Simulation summary

Crystal; Symmetry; Functional; Volume [Å³ per atom]; lab value
TaAuZn2; P4/mmm; r2SCAN; 15.7; -
Sr2PdSi; R3m; r2SCAN+rVV10; 32.7; -
LuHfF7; P21; r2SCAN; 14.9; -
PtTe5; Cmmm; r2SCAN+rVV10; 30.0; -
Cu3Ti4O12; Im-3; r2SCAN; 10.3; -
K2TiF8; C2/m; r2SCAN; 16.1; -
AcCoF6; C2/m; r2SCAN+U; 12.9; -
Hf8AgZn3; P4/mmm; r2SCAN; 19.8; -
La9Mg5Ni4; P4/mmm; r2SCAN; 27.6; -
La4NiBi2; I4/mmm; r2SCAN+rVV10; 32.6; -
CuNiPdSe4; Imma; r2SCAN; 19.4; -
Hf2NiGe2; C2/m; r2SCAN; 16.3; -
Nd2Ti2O7 (neodymium dititanate); P21; r2SCAN; 12.4; volume = 12.25 Å³/atom (diffraction)
Cs2MnSnCl6; Fm-3m; r2SCAN+U+rVV10; 29.8; -
YCrO3; R-3c; r2SCAN+U; 10.9; -
Cs2Ac2PaS6; C2/m; r2SCAN+rVV10; 35.9; -
Cd3MnI8; R-3m; r2SCAN+U+rVV10; 35.5; -
Y2PtAu; Pmc21; r2SCAN; 22.9; -
Pd5Au6Bi; Immm; r2SCAN; 17.1; -
RbLa2CoO5; P4/mbm; r2SCAN+U; 15.3; -
SrPd4Sn2; I4/mcm; r2SCAN; 20.2; -
K2Hg2HfI6; C2/m; r2SCAN+rVV10; 41.5; -
Zr2BC; Cmcm; r2SCAN; 13.5; -
fcc krypton; Fm-3m; r2SCAN+rVV10; 43.4; -